DFT results

tetragonal BaRuIrGe2 in I-4m2, (100) face, film thickness 12.8 Å by vdW-DF2 → calculated band gap 0.00 eV
rhombohedral Ca2LaNbO6 in R3, tantalum incorporated on the niobium sublattice, 1/4 substitution by DFT (r2SCAN) → lattice constant a 5.771 Å, lattice constant c 14.97 Å, mean distance from the doped site to its 6 nearest neighbours 2.013 Å, change in volume per atom 0.004 %
monoclinic Sr2Pd6BSi in C2/m, neutral strontium vacancy, cell size N_atoms = 30 by DFT-PBEsol → density of states within about 0.4 eV of the Fermi level 0.380 states/eV per atom
cubic CdPo in F-43m, neutral cadmium-on-polonium antisite defect, cell size N_atoms = 32 by hybrid DFT (HSE06) → calculated widest gap near the Fermi level 0.585 eV, largest spin moment on one atom 0.000 μB
In2Ga3P3S3 in Pm by DD-RSH-CAM → calculated widest gap near the Fermi level 2.415 eV, calculated gap between filled and empty levels 2.415 eV
tetragonal Nb4Ir4Ga2BiSb in I-4 by MS0 (remark: doubtful: it includes the strain energy of another functional's geometry) → energy of formation -0.56 eV/atom
tetragonal SrIr2In2 in I4/mmm, germanium incorporated on the indium sublattice, 1/10 substitution by DFT-PBEsol → substitution energy -0.47 eV
In2Sn7 in P-31m, (10-10) surface, 9.8 Å film by HSE12s+SOC → calculated band gap 0.00 eV
K2TlCl3 in Immm, (001) surface, 13.3 Å film by PET-OMAD-S (machine-learned potential) → surface energy 0.26 J/m2
orthorhombic Rb3TaS2Se2 in Fmm2 by DFT (r2SCAN) → mean electron mass 1.06 m_e
IrCuAl2 in Cmme, neutral Ir vacancy, 32-atom cell by DFT (r2SCAN) → mean outward shift of the defect site's first shell of neighbours -0.013 Å, largest shift of a host atom 0.067 Å
tetragonal Mg8Ga in I4/mmm by DFT-PBEsol → calculated band gap 0.00 eV
tetragonal HfZrSn2S8 in I-4m2, (100) face, film thickness 8.3 Å by DFT (LDA) (remark: doubtful: it includes the strain energy of another functional's geometry) → surface energy 0.45 J/m2
PtZn8 in I4/mmm by DFT (r2SCAN) → volume 14.0 Å³/atom
tetragonal CaRhSiN in P4/nmm, (100) face, film thickness 7.7 Å by rVV10 → calculated band gap 0.00 eV
Cu3NiTeSe3 in R3m by DFT (r2SCAN) → density 6.007 g/cm³, mean distance to the nearest neighbour 2.379 Å, lattice constant a 7.910 Å, lattice constant c 9.396 Å, mean distance from Te to its 4 nearest neighbours 2.551 Å, mean distance from Se to its 4 nearest neighbours 2.361 Å
tetragonal Hf5Fe4Ga in P4/mmm, (101) face, film thickness 9.2 Å by DFT (r2SCAN) → net moment 0.49 μB/atom
trigonal Nb2CSSe in P3m1, two-dimensional (2D) nanosheet, 2-layer by rVV10 → cleavage energy 0.55 J/m2
YbIn3 in Pm-3m, (111) surface, 10.5 Å film by r2SCAN+SOC (remark: doubtful) → density of states within about 0.2 eV of the Fermi level 2.323 states/eV per atom
tetragonal Ta5RhPt4 in P4/mmm, (101) face, film thickness 5.5 Å by hybrid DFT (HSE06) → calculated band gap 0.00 eV
monoclinic BiGaO3 in Cm by WC → calculated band gap 2.23 eV
NbMoSn4 in I4/mcm, Pb substituting for Sn, 1 in 16 by rev-vdW-DF2 → density of states within about 0.4 eV of the Fermi level 0.599 states/eV per atom
monoclinic Mg3Cd3S4Te2 in Cm, neutral magnesium interstitial, relative to the pure elements, supercell of 36 atoms by BLYP (remark: doubtful: it includes the strain energy of another functional's geometry) → defect formation energy 1.15 eV
hexagonal TaTi5 in P6/mmm by DFT-PBEsol → calculated band gap 0.00 eV
Sr2NbN3 in C2/c by hybrid DFT (HSE06) → lattice constant a 6.018 Å, lattice constant b 11.22 Å, lattice constant c 12.55 Å, density 4.868 g/cm³, mean distance to the nearest neighbour 2.139 Å, β of the conventional cell 92.42 °; vs lab value: a = 5.986, b = 11.227, c = 12.546 Å (cell quoted from ICSD 51028, on the paper's own axes)
monoclinic ZrSnS2Se2 in Cc, neutral sulfur vacancy (3-fold site), relative to the pure elements, supercell of 24 atoms by DFT (r2SCAN) → defect formation energy 1.51 eV
Y2NiZnO6 in R-3, Al substituting for Zn, 1 in 4 by DFT-PBEsol → net spin moment of the cell 1 μB, largest spin moment on one atom 0.251 μB
Ag12InSn3 in P4/mmm by vdW-DF → density of states within about 0.4 eV of the Fermi level 0.323 states/eV per atom
CaMnF6 in C2/m, (010) surface, 5.7 Å film by hybrid DFT (HSE06) → electron affinity 5.18 eV
tetragonal Rh6CuNiAl4 in I4/mmm by DFT-PBEsol → volume 12.9 Å³/atom
Pt6PbAl in P4/mmm by optB88-vdW → density of states within about 0.4 eV of the Fermi level 0.503 states/eV per atom
tetragonal Y8Al in I4/mmm, (101) face, film thickness 8.7 Å by DFT (r2SCAN) → density of states within about 0.2 eV of the Fermi level 1.549 states/eV per atom